Simulation summary

When monoclinic Ge2Bi2S5 (Cm) is calculated with GW (G0W0 from r2SCAN), the calculated band gap is 1.03 eV.
When orthorhombic VCrB4 (vanadium chromium boride) (Pmma) is calculated with HSE12s, the calculated band gap is 0.00 eV.
When rhombohedral Ti3TaSi4C8 (R3m) (at 4 GPa) is calculated with HSE06, the calculated band gap is 0.00 eV.
Measurements on InSe (phase not stated) find a band gap of 1.2 eV (direct, bulk). When monoclinic InSe (indium selenide) (C2/m) is calculated with rVV10 (remark: doubtful: it relaxed to a cell whose proportions differ from the given one's by over 8%), the calculated band gap is 0.61 eV.
We ran vdW-DF-cx on orthorhombic intermetallic CrRu3 (Pmmn) and found that its calculated band gap is 0.00 eV.
We ran HSE06 on rhombohedral HgCd3S4 (mercury cadmium sulfide) (R3m) and found that its calculated band gap is 1.46 eV.
When orthorhombic intermetallic PtPdAgIn (Pmmm) is calculated with WC, the calculated band gap is 0.00 eV.
We ran r2SCAN on rhombohedral MgVBr6 (magnesium vanadium bromide) (R-3) (-1.5% biaxial strain in the (0001) plane) and found that its calculated band gap is 0.00 eV.
We ran r2SCAN on Hf4CrN4 (I4/m) (on the lattice of Hf4TiN4) and found that its calculated band gap is 0.00 eV.
As measured, C24H12 (P21/c) has an optical gap of 2.8 eV (film, 100 nm, electron energy-loss spectroscopy). We ran HISS on monoclinic C24H12 (P2_1/c) (at 1 GPa) and found that its calculated band gap is 3.01 eV.
As measured, CuSrO2 (phase not stated) has an optical gap of 1.8 eV (charge-transfer gap). When infinite-layer CuSrO2 (P4/mmm) is calculated with r2SCAN+rVV10, the calculated band gap is 0.00 eV.
When monoclinic CO2 (Cc) is calculated with HSE06, the calculated band gap is 9.39 eV.
When orthorhombic TiFe5B2 (titanium iron boride) (Immm) is calculated with PBEsol+DMFT, the calculated band gap is 0.00 eV.
We ran PBEsol+DMFT on tetragonal BeMnO2 (beryllium manganese oxide) (I-42d) (remark: not the ground state) and found that its calculated band gap is 4.08 eV.
When orthorhombic intermetallic Sr2Au3Ag4 (Fmmm) (+0.75% uniaxial strain along [001]) is calculated with optB88-vdW, the calculated band gap is 0.00 eV.
When orthorhombic Si2CN4 (Aea2) (-4.5% biaxial strain in the (010) plane) is calculated with DD-r2SCANH, the calculated band gap is 7.14 eV.
When unstrained SiO2 (phase not stated) is measured, the band gap is 9.0 eV (300 K). We ran DD-RSH-CAM on coesite (SiO2) (C2/c) (-2.4% uniaxial strain along [001]) (remark: doubtful: a label or description may not fit the structure that was computed) and found that its calculated band gap is 10.47 eV.
We ran TASK on tetragonal HgWO4 (mercury tungsten oxide) (I4_1/a) and found that its calculated band gap is 2.84 eV.
When tetragonal intermetallic Zr5Mo2 (I4/mmm) is calculated with r2SCAN, the calculated band gap is 0.00 eV.
When tetragonal intermetallic TiNi4Al5 (P4/mmm) (+1% biaxial strain in the (001) plane) is calculated with HSE12, the calculated band gap is 0.00 eV.
When ScIr2Ga4 (R-3m) is calculated with PBEsol, the calculated band gap is 0.00 eV.
We ran r2SCAN on tetragonal AlGaNi2Mn2Ti2 (P-4m2) and found that its calculated band gap is 0.00 eV.
We ran PBEsol on tetragonal BeCa3N2O (P4/mmm) and found that its calculated band gap is 1.28 eV.
In the lab, C24H16 (P21) shows an optical gap of 2.21 eV (film, UV-vis absorption onset). When monoclinic C24H16 (P2_1) (at 2 GPa) is calculated with r2SCAN+D3(BJ), the calculated band gap is 0.86 eV.